Simulation summary

[PBE] TaVSe5 [I4mm]: electronic DOS in a window of about ±0.2 eV centered on the Fermi energy = 0.571 states/eV per atom, DOS spin polarization near EF = 34.78 %, maximum spin magnetic moment on a single atom = 0.808 μ_B
[LAK] SrBiSe2F, 2D sheet, on the lattice of SrBiS2F: valence band maximum below the vacuum level = 5.4 eV
[PBE] wurtzite aluminum nitride [P63mc], +1% uniaxial strain along [0001]: average volume per atom = 11 Å3/atom [lab value: unstrained AlN (P63mc): volume 10.43 Å³/atom (diffraction)]
[RPBE] AlB2-type NbB2 [P6/mmm]: average volume per atom = 9 Å3/atom